Simulation summary

## Br1 Cl5 Mn1 Tl2 (I4mm)
r²SCAN results
net magnetization: 0.3 μ_B/atom

## MnIrO3 (R-3)
mBEEF results
remark: not the ground state
net magnetization: 0.0 μ_B/atom

## Cr1 Pt10 W1 (I4/mmm)
r²SCAN results
remark: doubtful
net magnetization: 0.2 μ_B/atom

## Au1 C1 Fe1 Mn1 (P2/m)
LDA results
net magnetization: 1.0 μ_B/atom

## B2 Mn1 (P63/mmc)
r2SCAN+rVV10 results
net magnetization: 0.6 μ_B/atom
measured: B2 Mn1 (AlB2 type, P6/mmm): saturation moment per atom 0.0833 μB (bulk magnetic measurements)

## ilmenite-type NiTiO3, -1.5% strain along the [0001] axis, no transverse cell relaxation
r2SCAN+rVV10 results
remark: not the ground state
net magnetization: 0.4 μ_B/atom
measured: unstrained NiTiO3 (R-3): saturation moment per atom 0.446 μB (in a saturating field, 1.5 K, pulsed-field magnetisation)

## O4 V1 Zn2 (C2/m)
HSE06 results
net magnetization: 0.1 μ_B/atom

## TiAl3-type VPt3, uniaxial strain ∥ [110]: -0.75%
WC results
net magnetization: 0.1 μ_B/atom
measured: unstrained VPt3 (I4/mmm): saturation moment per atom 0.025 μB (4.2 K, high-field magnetization to 150 kOe)

## Br6 Cd1 In1 V1 (P312), in the unit cell of InMnVBr6
LDA results
net magnetization: 0.2 μ_B/atom

## Al4 Eu2 Ni1 Pd1 Zn2 (Amm2)
GGA-PBEsol results
net magnetization: 1.4 μ_B/atom

## NaFeO3 (R-3c), on the lattice of NaRuO3
LDA results
net magnetization: 0.0 μ_B/atom

## Co4 Cu1 Ni1 (F-43m), in the unit cell of TiNiCo4
GGA-PBEsol results
net magnetization: 1.3 μ_B/atom

## Al2 Fe1 Mo3 (P3m1)
GGA-PBEsol results
remark: not the ground state
net magnetization: 0.3 μ_B/atom

## Ca1 Cr1 O1 Se1 (Pmn21), in the unit cell of CaCrOS
r²SCAN results
net magnetization: 0.0 μ_B/atom

## CaFeO4 (I-4), on the lattice of CaRuO4
AM05 results
net magnetization: 0.0 μ_B/atom

## Mg3 O4 V1 (P2/c), -3.6% (100) biaxial strain, out-of-plane dimension fixed
r²SCAN results
net magnetization: 0.0 μ_B/atom

## As1 Mn3 Pt1 (P-4m2)
rev-vdW-DF2 results
net magnetization: 0.0 μ_B/atom

## Co1 Ni4 Pd1 (P2/m)
r2SCAN+rVV10 results
remark: doubtful: the cells may be in different spin or electronic states, so their differences needn't come from the stated change
net magnetization: 0.9 μ_B/atom

## 1T-VSe2, uniaxial strain ∥ [0001]: -1%
MGGAC results
net magnetization: 0.4 μ_B/atom

## Co2CuAl2 (Cm)
GGA-PBEsol results
net magnetization: 0.3 μ_B/atom

## O6 Ru1 Sr1 Te1 (P312)
LDA results
net magnetization: 0.2 μ_B/atom

## rhombohedral LaFeO3 (R-3c), biaxially strained by +1.2% in the (0001) plane
PBEsol+SOC results
net magnetization: 0.8 μ_B/atom
measured: unstrained LaFeO3 (orthorhombic perovskite, Pnma): saturation moment per atom 0.0088 μB (single crystal, in a saturating field, weak ferromagnetic moment of canted antiferromagnet, bulk)

## F6 Ni1 Sn2 (P-3)
HSE06 results
net magnetization: 0.2 μ_B/atom

## Fe1 Mn1 Pt4 Ti2 (Cmmm)
r²SCAN results
net magnetization: 0.8 μ_B/atom